We ran r2SCAN+D3 on α-lithium iridate and found that its theoretical band gap is 0.55 eV. In the lab, it shows a band gap of 0.34 eV (optical conductivity onset).